Computed values

## BaCdBiF (P4/nmm), +1% uniaxial deformation along [001]
r2SCAN results
average volume per atom: 27.1 Å^3/atom

## hexagonal WC (P-6m2), on the lattice of WN
LDA results
elastic stiffness c33: 1009 GPa
elastic stiffness c44: 347.2 GPa
Poisson's ratio (Hill): 0.218
polycrystalline P-wave velocity: 7.397 km/s
transverse elastic wave velocity in the polycrystal: 4.440 km/s
Debye temperature Θ$_{D}$ from the average sound velocity: 679.3 K
experimental value: unstrained WC (P-6m2): C33 972 GPa (single crystal), C44 328 GPa (single crystal, ultrasonic pulse-echo), longitudinal speed of sound 7.04 km/s (ceramic, hot-pressed, 2.8 wt% W2C, about 1% porosity), transverse speed of sound 4.18 km/s (ultrasonic), Debye temperature 617 K (from elastic constants, per gram-atom of alloy); unstrained WC (hexagonal, P-6m2): Poisson's ratio 0.22

## Ag$_{3}$Cu$_{3}$Sn$_{2}$ (Pm), (001) in-plane biaxial strain of +1.5%
PBEsol results
longest Sn bond length in the first coordination shell: 3.032 Å
relative change in the (001) interplanar spacing: -1.298 %

## Pb$_{3}$S$_{2}$Se (I4/mmm), (001) in-plane biaxial strain of +1%
LDA results
average volume per atom: 25.8 Å^3/atom

## BaSrTi2O6 (Cm), +3% biaxial strain in the (001) plane
MACE-MPA-0 (machine-learned potential) results
strain energy: 7.957 meV per atom
average in-plane stress (tensile positive): 3.239 GPa

## SrAuSi$_{3}$ (I4mm), (001) in-plane biaxial strain of +1.5%
PET-OMAD-S (machine-learned potential) results
strain energy: 2.880 meV per atom
average in-plane stress (tensile positive): 1.752 GPa

## MnCrB$_{7}$C (Pm)
r2SCAN results
remark: doubtful: it includes the strain energy of another functional's geometry
E$_{f}$: -0.06 eV/atom

## IrIn (Pm-3m), (001) in-plane biaxial strain of +2%
WC results
near-Fermi-level density of states (DOS, window half-width ≈ 0.2 eV): 0.584 states/eV per atom
mean Fermi speed: 3.623 10⁵ m/s

## Li$_{2}$Mg$_{4}$CoAu (R-3m), +2.4% uniaxial deformation along [0001]
PBE results
near-Fermi-level density of states (DOS, window half-width ≈ 0.2 eV): 0.531 states/eV per atom

## Co2NiSn2S2 (C2/m)
PBE results
average volume per atom: 16.1 Å^3/atom

## Ni$_{2}$AuSn (P4/mmm)
PBE results
E$_{f}$: -0.09 eV/atom

## TaN (P63/mmc), on the lattice of MoN
PBEsol results
average nearest-neighbor distance: 2.157 Å
mean distance d$_{avg}$ of the 6 nearest atoms from the Ta site: 2.157 Å

## V$_{2}$Cl$_{3}$Br$_{3}$, sheet, same cell size and shape as Ti$_{2}$Cl$_{3}$Br$_{3}$
PET-OMat-S (machine-learned potential) results
remark: without LO-TO splitting
ω$_{max}$(Γ): 319 1/cm

## FePSe$_{3}$ (R-3)
SevenNet-l3i5 (machine-learned potential) results
remark: doubtful: it includes the strain energy of another functional's geometry
E$_{f}$: -0.13 eV/atom

## In3GaS4 (Cm), on the lattice of In3GaSe4
PBE+D3(BJ) results
average nearest-neighbor distance: 2.505 Å
mean distance d$_{avg}$ of the 3 nearest atoms from the S site: 2.538 Å

## Sc$_{3}$In$_{3}$GaN$_{7}$ (R3m)
PBE results
remark: doubtful: it includes the strain energy of another functional's geometry
E$_{f}$: -0.65 eV/atom

## CsLuScCAs (P4$_{2}$mc)
PBEsol results
theoretical density: 4.827 g cm⁻³
average nearest-neighbor distance: 2.606 Å
length of lattice vector a: 4.507 Å
lattice parameter c: 14.89 Å

## GaAl (Pm-3m)
AM05 results
remark: doubtful: it includes the strain energy of another functional's geometry
relative total energy (Cm phase taken as zero): 55.44 meV per atom

## VOBr, sheet, +1% biaxial strain in its plane
revPBE results
work function: 5.09 eV

## titanium tetrachloride (P2/c), same cell size and shape as ZrCl$_{4}$
PBE+D3(BJ) results
remark: doubtful
average electron effective mass: 5.71 m_0

## hafnium titanate (P2$_{1}$2$_{1}$2)
PBEsol results
calculated direct band gap: 2.742 eV

## Ba$_{3}$Y$_{2}$S$_{6}$ (I4/mmm)
PBEsol results
average electron effective mass: 0.98 m_0

## Ni (Fm-3m)
MACE-MPA-0 (machine-learned potential) results
energy relative to bcc: -85.15 meV per atom

## Sr$_{2}$HfSnO$_{6}$ (C2/m)
r2SCAN results
remark: doubtful
harmonic average of the effective mass of holes over crystal directions: 1.969 m_0